First-principles data

Q: What does HSE06 give for Cs2CdZrO4 in I-4 (remark: without LO-TO splitting)?
A: The highest zone-center phonon frequency is 756 cm⁻¹.

Task: estimate the r2SCAN result for CrPt2 in Immm, no. 71 (remark: not the ground state; doubtful; without LO-TO splitting).
Answer: highest zone-center phonon frequency 204 cm⁻¹

Q: What does HISS give for β-Ag2CdI4 in I-42m, no. 121 (under biaxial strain of -2.4% in the (100) plane) (remark: without LO-TO splitting)?
A: The highest zone-center phonon frequency is 148 cm⁻¹.

Q: What does LDA give for La2OS2 in P4/nmm (remark: without LO-TO splitting)?
A: The highest zone-center phonon frequency is 486 cm⁻¹.

Q: What does GFN1-xTB (tight binding) give for Ge7Si3 in Imm2, no. 44 (remark: without LO-TO splitting)?
A: The highest zone-center phonon frequency is 325 cm⁻¹.

Task: estimate the PET-MAD-S 1.6 (machine-learned potential) result for Ca2Ir2ZnSi in P4mm, no. 99 (remark: without LO-TO splitting).
Answer: highest zone-center phonon frequency 355 cm⁻¹

Q: What does HSE06 give for Ir2CuSn in Fm-3m, no. 225 (remark: without LO-TO splitting)?
A: The highest zone-center phonon frequency is 203 cm⁻¹.

Q: What does PBEsol give for Mg2SrWO6 in C2/m (on the lattice of Cd2SrWO6) (remark: without LO-TO splitting)?
A: The highest zone-center phonon frequency is 764 cm⁻¹.

Q: What does r2SCAN give for CaPtAs2O8 in C2/m, no. 12 (under biaxial strain of -1% in the (001) plane) (remark: without LO-TO splitting)?
A: The highest zone-center phonon frequency is 941 cm⁻¹.

Task: estimate the PET-OMat-S (machine-learned potential) result for MgPb2SnS4 in P2/m, no. 10 (uniaxial [100] strain of +2.4%) (remark: without LO-TO splitting).
Answer: highest zone-center phonon frequency 239 cm⁻¹

Task: estimate the PBEsol result for LuCuO2 in R-3m, no. 166 (remark: without LO-TO splitting).
Answer: highest zone-center phonon frequency 684 cm⁻¹

Task: estimate the PBEsol result for Hf2TaNbC4 in I4/mmm (remark: without LO-TO splitting).
Answer: highest zone-center phonon frequency 678 cm⁻¹

Q: What does PBEsol give for W2GaC in P63/mmc (at 6 GPa) (remark: without LO-TO splitting)?
A: The highest zone-center phonon frequency is 677 cm⁻¹.

Q: What does HSE06 give for CaZn2AlSi in I-4m2, no. 119 (remark: without LO-TO splitting)?
A: The highest zone-center phonon frequency is 266 cm⁻¹.

Q: What does PBEsol give for Cd4SnTe5 in Immm (remark: without LO-TO splitting)?
A: The highest zone-center phonon frequency is 129 cm⁻¹.

Task: estimate the vdW-DF2 result for CaAg2Se2 in P-3m1, no. 164 (remark: without LO-TO splitting).
Answer: highest zone-center phonon frequency 168 cm⁻¹

Task: estimate the PBEsol result for SrBeSbH in P3m1, no. 156 (remark: without LO-TO splitting).
Answer: highest zone-center phonon frequency 1463 cm⁻¹

Task: estimate the HSE06 result for CaCo2Si2 in I4/mmm (-1.2% biaxial strain in the (001) plane) (remark: without LO-TO splitting).
Answer: highest zone-center phonon frequency 422 cm⁻¹

Task: estimate the PET-OMat-S (machine-learned potential) result for MnCo2FeN in P4/mmm, no. 123 (remark: without LO-TO splitting).
Answer: highest zone-center phonon frequency 591 cm⁻¹

Q: What does PBEsol give for Sr2RhAg in P4/mmm, no. 123 (remark: without LO-TO splitting)?
A: The highest zone-center phonon frequency is 151 cm⁻¹.

Q: What does PET-MAD-S 1.6 (machine-learned potential) give for In3PAs2 in Imm2, no. 44 (remark: without LO-TO splitting)?
A: The highest zone-center phonon frequency is 304 cm⁻¹.

Q: What does PET-OMat-S (machine-learned potential) give for TaNiCo4 in F-43m, no. 216 (remark: without LO-TO splitting)?
A: The highest zone-center phonon frequency is 383 cm⁻¹.

Q: What does r²SCAN+D3(BJ) give for GaVO4 in I41/a, no. 88 (remark: doubtful: it relaxed to a cell whose proportions differ from the given one's by over 8%; without LO-TO splitting)?
A: The highest zone-center phonon frequency is 864 cm⁻¹.

Q: What does rigid-ion Morse (force field) give for Mg2GeO4 in Imma (-1% uniaxial strain along [001]) (remark: without LO-TO splitting)?
A: The highest zone-center phonon frequency is 889 cm⁻¹.
When unstrained Mg2GeO4 (Fd-3m) is measured, the highest zone-centre phonon is 777 cm⁻¹ (powder, Raman).